Calculated properties

compound & symmetry & case & experiment & theory & calculated energy gap [eV] \\
\hline
NbSiC₂ & P6₃mc & - & - & PBEsol & 0.00 \\
PtPdTe₂(11-20) slab & P-3m1 & slab thickness = 6.3 Å & - & PBE & 0.00 \\
hexagonal close-packed Pd(10-10) slab & - & slab thickness = 9.6 Å & bulk Pd (Fm-3m): band gap = 0 eV (a metal, no gap) & revPBE & 0.00 \\
antifluorite K2Se & Fm-3m & - & - & HSE06@PBE & 3.20 \\
CuAu-ordered Ga₂PAs & - & - & GaP0.5As0.5 (alloy, F-43m): band gap = 2.05 eV & HSE06 & 1.71 \\
NaAlAsI & Fmmm & (110) surface, 14.7 Å film & - & HSE06@PBE & 1.22 \\
Bi₃SbS₃Te₃ & Pm & atomically thin sheet, layer count 1 & - & HSE06@PBE & 1.34 \\
BiSbI₆ & P312 & - & - & r2SCAN+D3(BJ) & 2.17 \\
stishovite (SiO₂) & P4₂/mnm & (001) surface plane, slab thickness = 5.4 Å & bulk SiO2 (P42/mnm): optical gap = 8.75 eV (single crystal, 290 K, optical absorption threshold) & HSE06@PBE & 6.26 \\
alpha-Ta(110) slab & - & slab thickness = 4.6 Å & bulk Ta (Im-3m): band gap = 0 eV (a metal, no gap) & PBE & 0.00 \\
CdPb₃S₄(11-20) slab & R-3m & slab thickness = 8.2 Å & - & HSE06 & 2.20 \\
Bi2Sb2Se3Te3 & Cm & sheet, 2 layers & - & PBE+D3(BJ) & 0.42 \\
BiLiO₃ & R-3c & - & BiLiO3 (Pccn): optical gap = 1.8 eV (diffuse reflectance) & HSE06@PBE & 1.79 \\
Ga₂SeS & P-3m1 & - & - & optB88-vdW & 1.07 \\
cubic GaP(110) slab & - & slab thickness = 3.8 Å & bulk GaP (zincblende, F-43m): band gap = 2.27 eV (300 K) & HSE06@PBE & 2.56 \\
CoNiB & Ima2 & (010) surface, 7.4 Å film & - & PBEsol & 0.00 \\